Na2InAlSe4 (space group I-4, tetragonal), in the unit cell of Ag2InAlSe4 by WC → computed band gap 2.29 eV
Cd2SeTe (space group P-4m2), -1.5% uniaxial strain along [001] by HSE06 → computed smallest direct gap 1.349 eV, energy relative to the unstrained cell 0.567 meV/atom, uniaxial stress, positive in tension -0.375 GPa
InBPSb (space group R3m, rhombohedral) by PBEsol on HSE06 bands + SOC → electron mobility at 300 K (mean over directions) 320.3 cm²/(V s), electron mobility at 300 K (in the basal plane) 302.7 cm²/(V s), electron mobility at 300 K (along c) 355.6 cm²/(V s), electron mobility at 300 K (along the stress) 355.6 cm²/(V s), electron mobility at 300 K (across the stress, on average) 302.7 cm²/(V s), hole mobility at 300 K (mean over directions) 1102 cm²/(V s)
antiperovskite Mn3PtN (space group Pm-3m, cubic) by r²SCAN (remark: not the ground state) → lowest optical phonon at the zone centre (negative if imaginary) 133.4 cm⁻¹
MgCd2Zn2O5 (space group R3m, rhombohedral), +2% biaxial strain parallel to (10-10) by r²SCAN → lowest optical phonon at the zone centre (negative if imaginary) 33.91 cm⁻¹
InBiS2 (space group R3m) by r²SCAN → density 5.804 g/cm³, mean distance to the nearest neighbour 2.838 Å, lattice constant a 4.031 Å, lattice constant c 23.66 Å, mean distance from the S site to its 6 nearest neighbours 3.073 Å
Cd4PbS5 (space group R3m, rhombohedral), in the unit cell of Cd4HgS5 by r²SCAN → mean distance to the nearest neighbour 2.524 Å, mean distance from the Pb site to its 4 nearest neighbours 2.777 Å
BaSr2Mg2As4 (space group C2/m, monoclinic) by r²SCAN → highest zone-centre vibration of the computed cell 286.8 cm⁻¹, energy of mixing from Ba3Mg2As4 and Sr3Mg2As4 in the C2/m structure 22.01 meV/atom
SrAgO2 (space group C2/m) by r²SCAN (remark: doubtful) → mean electronic relative permittivity 9.105, long-wavelength refractive index (mean over directions) 3.017
Ag2O (space group P42/mnm) by r²SCAN-L → volume 16.1 Å³/atom; vs lab value: Ag2O (Pn-3m): volume = 17.50 Å³/atom (diffraction)
TiNb3 (space group Fm-3m) by PET-OMAD-S (machine-learned potential) → longitudinal speed of sound in a polycrystal 4.450 km/s, transverse speed of sound in a polycrystal 1.494 km/s, elastic Debye temperature 196.0 K; vs lab value: Ti0.25Nb0.75 (alloy, Im-3m): Debye temperature = 265 K (calorimetric, low-temperature specific heat)
MoSi2-type Au2Al (space group I4/mmm, tetragonal), -0.5% biaxial strain parallel to (001) by HSE12 → density of states within about 0.2 eV of the Fermi level 0.197 states/eV per atom, mean Fermi velocity 13.63 10⁵ m/s, energy relative to the unstrained cell 0.509 meV/atom, mean in-plane stress, positive in tension -0.888 GPa